DFT results

Crystal, Symmetry, System, observed, Functional, Remark, Result
MoP2, No. 12, at 12 GPa, -, SevenNet-l3i5 (machine-learned potential), without LO-TO splitting, highest optical phonon frequency at Γ 471 1/cm
K2Te, P4/nmm, -, -, SG4, -, calculated band gap 1.8 eV
Zr2SSe2Te, No. 6, "+2.4% [001] uniaxial strain, lateral dimensions fixed", -, BEEF-vdW, -, "N(E) within ~0.2 eV of E_F 0.097 states/eV per atom; strain energy 4.247 meV/atom; σ (uniaxial, tension positive) 2.019 GPa"
BiCsTe2, No. 166, -, -, DFT (PBEsol), -, bulk modulus K 27 GPa
Hf3MgC, No. 221, -, -, PET-MAD-S 1.6 (machine-learned potential), -, formation energy from the elements -0.4 eV per atom
Sn2CdZnP2As2, No. 5, "ε_[001] = +2%, uniaxial", -, r2SCAN meta-GGA, -, longest Sn–neighbour distance in the first coordination sphere 2.616 Å; average strain perpendicular to the loading direction -0.670 %
BeHgZn2Te4, P-4m2, -, -, r2SCAN meta-GGA, -, lowest optical-branch frequency at the BZ center (negative for an imaginary mode) 23.25 1/cm
NiSrF6, No. 166, -, volume = 12.02 Å³/atom (diffraction), r2SCANh, -, V/N 12 Å³/atom
orthorhombic Ta3N5, -, -, volume = 12.73 Å³/atom (diffraction), PET-OMat-S (machine-learned potential), -, V/N 13 Å³/atom
Ta2O5, Cmmm, at 1.5 GPa, Ta2O5 (Pmmm) at ambient pressure: volume = 12.73 Å³/atom (diffraction), vdW-DF2, -, V/N 14 Å³/atom
MgFr2H4, No. 139, -, -, r2SCAN+SOC, -, hole conductivity effective mass (directional harmonic mean) 0.971 m_0
Cd2Pb2S3Te, No. 6, "ε_[010] = +1.5%, uniaxial", -, DFT-LDA, -, V/N 28 Å³/atom
Zr2S3Te, No. 156, -, -, rVV10, without LO-TO splitting, highest optical phonon frequency at Γ 314 1/cm
GaAgSeTe, No. 9, at 1.5 GPa, -, HSE06 hybrid DFT, -, a-axis lattice constant 8.698 Å; cell parameter along the b axis 8.701 Å; cell parameter along the c axis 7.099 Å; volumetric mass density 5.880 g/cm3; mean nearest-neighbor separation 2.522 Å; shortest center-to-vertex distance in the Ga coordination polyhedron 2.423 Å
BiNiBaO6, No. 149, lattice parameters set to BaPtBiO6 values, -, DFT (PBEsol), -, N(E) within ~0.2 eV of E_F 0.915 states/eV per atom; spin polarization P close to the Fermi level -81.84 %; largest local spin magnetic moment μ_spin 0.278 μB
Al2BP2As, No. 156, -0.5% (10-10) biaxial strain, -, HSE06 hybrid DFT, -, calculated band gap 1.7 eV
RhV2Si2, No. 127, lattice parameters set to Ti2RhSi2 values, -, r2SCAN meta-GGA, -, mean nearest-neighbor separation 2.441 Å; average V-site bond length (15 nearest neighbors) 2.912 Å
Si2STeSe2, No. 8, -, -, HSE12s, -, calculated band gap 2.3 eV
RePd2, Cmcm, on the lattice of ReNi2, -, DFT-LDA, -, N(E) within ~0.2 eV of E_F 0.572 states/eV per atom
TiCa4N4, No. 2, -, volume = 15.77 Å³/atom (diffraction), r2SCAN meta-GGA, -, V/N 16 Å³/atom
SnGe3Pb8, No. 156, -, -, PET-MAD-S 1.6 (machine-learned potential), -, G_VRH 14.26 GPa; VRH Young's modulus 38.11 GPa; C11 60.77 GPa; C12 29.02 GPa; C13 26.43 GPa; C33 63.83 GPa
PbZr3Ba4O12, No. 229, -, -, vdW-DF-cx, doubtful: it includes the strain energy of another functional's geometry, formation energy from the elements -3.2 eV per atom
Rb6Cl2IBr3, No. 5, -, -, DFT (PBEsol), -, V/N 40 Å³/atom
CoNi7, Fm-3m, -, -, PET-OMat-S (machine-learned potential), without LO-TO splitting, highest optical phonon frequency at Γ 298 1/cm
Zn2Cu2LaMg, No. 164, lattice parameters set to MgLaAu2Zn2 values, -, HSE06 hybrid DFT, -, lowest optical-branch frequency at the BZ center (negative for an imaginary mode) 67.62 1/cm
GaHg2AgSe4, No. 121, -, -, SevenNet-l3i5 (machine-learned potential), -, C44 18.44 GPa; ν_H 0.364; isotropic aggregate V_P 3.094 km s⁻¹; transverse sound velocity v_t of the polycrystalline aggregate 1.428 km s⁻¹; θ_D from the mean sound velocity 157.1 K
Co2NiAl3, P4/mmm, -, -, MACE-MPA-0 (machine-learned potential), -, formation energy from the elements -0.6 eV per atom
In4CuSb4S, No. 160, lattice parameters set to CdIn4Sb4S values, -, r2SCAN meta-GGA, -, mean nearest-neighbor separation 2.718 Å; average Cu-site bond length (4 nearest neighbors) 2.654 Å
Mg2Be2Se3Te, No. 160, "ε_[1-100] = -2%, uniaxial", -, DFT (PBEsol), without LO-TO splitting, highest optical phonon frequency at Γ 546 1/cm
Mg6Pd2Al, P-3m1, -, -, r2SCAN meta-GGA, -, formation energy from the elements -0.3 eV per atom
SnInAgZr, No. 47, -, -, PET-OMAD-S (machine-learned potential), -, formation energy from the elements -0.3 eV per atom
In7As4Sb3, R3m, -, -, GAM, -, V/N 34 Å³/atom